As measured, IrS2 (Pnma) has a volume of 16.54 Å³/atom (diffraction). Calculations on iridium disulphide (Pa3̄, cubic) with PW91 yield a mean atomic volume of 15.8 A^3/atom. With SevenNet-0 (machine-learned potential), we obtain for CaLi₅ (P6/mmm, hexagonal) a mean atomic volume of 23.8 A^3/atom. As measured, GaAs (F-43m) has a volume of 22.59 Å³/atom (diffraction). With PBE+D3(BJ), we obtain for rock salt gallium monoarsenide (Fm3̄m, cubic) a mean atomic volume of 18.9 A^3/atom. Calculations on TiSi₃O₈ (P3, trigonal) with PBE yield a mean atomic volume of 17.9 A^3/atom. As measured, Hg6Si2O7 (C2/m) has a volume of 16.74 Å³/atom (diffraction). With PET-MAD-S 1.6+D3(BJ) (machine-learned potential), we obtain for edgarbaileyite (Hg₆Si₂O₇) a mean atomic volume of 16.6 A^3/atom. Calculations on WMoSe₄ (P2₁/m, monoclinic) (+1.2% axial strain in the [100] direction) with LDA yield a mean atomic volume of 20.2 A^3/atom. With PET-OMAD-S (machine-learned potential), we obtain for MoWN₂ (P3̄m1, trigonal) a mean atomic volume of 9.9 A^3/atom. Calculations on CdZn₄SSe₄ (R3m, rhombohedral) with PET-OMAD-S (machine-learned potential) yield a mean atomic volume of 22.8 A^3/atom. With MACE-MPA-0 (machine-learned potential), we obtain for CoPtNi6Si4 (Pm) (+0.8% uniaxial strain along [010]) a mean atomic volume of 11.4 A^3/atom. With PBEsol, we obtain for BiTlSe₂ (R3̄m, rhombohedral) a mean atomic volume of 28.8 A^3/atom. Calculations on zirconium(IV) telluride (P6₃/mmc, hexagonal) with r2SCAN+rVV10 yield a mean atomic volume of 31.5 A^3/atom. With PBEsol, we obtain for Al₂PAs (P3m1, trigonal) a mean atomic volume of 21.7 A^3/atom.